Within r2SCAN meta-GGA, the (10-10) surface of ScNiAl (P-62m) (11.8 Å film) is found to have a work function of 3.54 eV.
monoclinic In<sub>5</sub>Sn<sub>2</sub> (C2/m, monoclinic) was studied in DFT (PBEsol), where its shortest distance between two atoms equals 3.291 Å.
tetragonal Zr<sub>2</sub>PdH<sub>2</sub> (I4/mmm, tetragonal) was studied in DFT (PBEsol), where its formation energy equals -0.62 eV per atom.
Within DFT (PBEsol), the Ti<sub>Sc</sub> defect in tetragonal Sc<sub>2</sub>CoAl<sub>8</sub> (P4/mmm, tetragonal) (1/8 substitution) is found to have a density of states within about 0.4 eV of the Fermi level of 0.342 states/eV per atom.
Fe substituting for Ni in La2Ni2Ga (P4/mbm) (1 in 12) was studied in SevenNet-l3i5 (machine-learned potential), where its substitution energy equals 1.18 eV.
The Hf<sub>Ta</sub> defect in cubic Ta<sub>2</sub>Ir<sub>6</sub>B (Fm-3m, cubic) (1/8 substitution) was studied in r2SCAN meta-GGA, where its lattice constant a equals 8.002 Å, its mean distance from the doped site to its 12 nearest neighbours equals 2.863 Å and its change in volume per atom equals 0.278 %.
3R β-CuCNS (R3m) was studied in DD-RSH-CAM, where its calculated widest gap near the Fermi level equals 4.547 eV and its calculated gap between filled and empty levels equals 4.547 eV. Experiment gives CuCNS (R3m) a band gap of 3.6 eV (beta, hexagonal (rhombohedral), powder, UV-visible absorption).
The (100) surface of tetragonal Na<sub>4</sub>OI<sub>2</sub> (I4/mmm, tetragonal) (t<sub>film</sub> = 4.6 Å) was studied in r2SCAN+D4, where its ionization potential equals 4.52 eV.
monoclinic Ti<sub>3</sub>GaC (C2/m, monoclinic) was studied in r2SCAN meta-GGA, where its lattice constant a equals 10.64 Å, its lattice constant b equals 3.113 Å, its lattice constant c equals 8.849 Å, its density equals 5.270 g/cm³, its mean distance to the nearest neighbour equals 2.176 Å and its β of the conventional cell equals 104.4 °.
Within HSE06 hybrid DFT, monoclinic Rb<sub>4</sub>Hg<sub>2</sub>O (C2/m, monoclinic) (remark: doubtful) is found to have a density of states within about 0.2 eV of the Fermi level of 0.227 states/eV per atom.
Within DFT (PBEsol), the Re<sub>Al</sub> defect in cubic aluminum antimonide (F-43m, cubic) (1/16 substitution) is found to have a substitution energy of 3.84 eV.
Within HSE06 hybrid DFT, a thin film exposing the (10-10) face of Ca<sub>2</sub>RhZn<sub>3</sub> (thickness ≈ 9 Å, indices referred to the ordered cell, Y substituted for the outermost Ca) is found to have a density of states within about 0.2 eV of the Fermi level of 0.582 states/eV per atom.
Within r2SCAN+D3(BJ), the (001) surface of monoclinic ZrNbO<sub>4</sub> (C2/m, monoclinic) (t<sub>film</sub> = 19.2 Å) (remark: doubtful: a missing or small moment may come from starting with too little spin, or none) is found to have a surface energy of 0.93 J/m².
The (100) surface of tetragonal Ni<sub>4</sub>InSn<sub>6</sub> (I-42m, tetragonal) (t<sub>film</sub> = 10.1 Å) was studied in DFT (PBEsol), where its surface energy equals 0.88 J/m².
ThCr2Si2-type LaCo<sub>2</sub>Si<sub>2</sub> was studied in DFT (PBEsol), where its density of states within about 0.4 eV of the Fermi level equals 0.787 states/eV per atom.
Ge substituting for Al in H6AlO4I (C2/c) (1 in 4) was studied in DFT (PBEsol), where its substitution energy equals 5.77 eV.